Simulation summary

pyrite-type NiS2 in Pa-3 by vdW-DF2 => lattice constant a 5.905 Å [experiment: a = 5.69 Å (pyrite, single crystal)]
HoRh in Pm-3m by optB86b-vdW => formation energy -0.92 eV/atom [experiment: formation enthalpy -174 kJ/mol (298 K, high temperature calorimetry)]
Ga3Sc5 in P6_3/mcm by r2SCAN+D4 => volume 20.8 Å³/atom
Na2ZnGe2S6 in Cc by PBE+D3 => volume 22.5 Å³/atom [experiment: volume 22.68 Å³/atom (293 K, diffraction)]
blue gold (AuIn2) by revPBE => formation energy -0.24 eV/atom [experiment: formation enthalpy -18 kcal/mol (298.15 K)]
hexagonal B2Mg by BLYP (remark: the same as without the splitting, since it is a metal in BLYP) => highest phonon at Γ with LO-TO splitting 681 cm⁻¹
A15 Nb3Al in Pm-3n by RPBE => formation energy -0.19 eV/atom [experiment: formation enthalpy -77 kJ/mol, or -0.2 eV/atom (powder, 298 K, Knudsen effusion vapour pressure)]
A-type Ce2O3 by rev-vdW-DF2 => formation energy -3.45 eV/atom [experiment: formation enthalpy -434.9 kcal/mol, or -3.772 eV/atom (298 K)]